Simulation summary

Tl2Ni2Te3 [I4/mmm] / r2SCAN+rVV10 / formation energy: -0.2 eV/atom
Mg$_{2}$Pt$_{2}$Al [I4/mmm] / r2SCAN / formation energy: -0.8 eV/atom
BiOBr [Pnma] / HSE06+D3 / formation energy: -1.1 eV/atom; vs measured: BiOBr (P4/nmm): formation enthalpy = -297 kJ/mol
beta-SnF2 [P212121] / optB86b-vdW / formation energy: -2.4 eV/atom; vs measured: SnF2 (C2/c): formation enthalpy = -672.1 kJ/mol, or -2.322 eV per atom (at 298 K, by solution calorimetry)
CaMgSi$_{2}$P$_{4}$ [I$\bar{4}$] / r2SCAN / formation energy: -0.6 eV/atom
LiRh$_{2}$Sb [P6$_{3}$/mmc] / r2SCAN / formation energy: -0.3 eV/atom
ZrBe$_{2}$ [P6$_{3}$/mmc] / r2SCAN / formation energy: -0.2 eV/atom
La$_{2}$H$_{5}$ [P6$_{3}$/mmc] / r2SCAN+rVV10 / formation energy: -0.7 eV/atom
LiTlIn [P4mm] / r2SCAN / formation energy: -0.2 eV/atom
Li$_{3}$BaCu$_{2}$Si$_{2}$ [R$\bar{3}$m] / r2SCAN+rVV10 / formation energy: -0.3 eV/atom
MgRh$_{2}$Tl [Fm$\bar{3}$m] / r2SCAN / formation energy: -0.3 eV/atom
pyrite-type CoPS / r2SCAN / formation energy: -0.6 eV/atom
Ba$_{2}$OF$_{2}$ [P$\bar{3}$m1] / r2SCAN / formation energy: -3.6 eV/atom
Cs[B(OH)$_{3}$]Cl [P3] / r2SCAN / formation energy: -1.7 eV/atom
InSb$_{2}$Se$_{4}$Br [R3m] / r2SCAN+rVV10 / formation energy: -0.5 eV/atom
Na$_{3}$CaW$_{4}$O$_{7}$N$_{5}$ [P1] / r2SCAN / formation energy: -1.7 eV/atom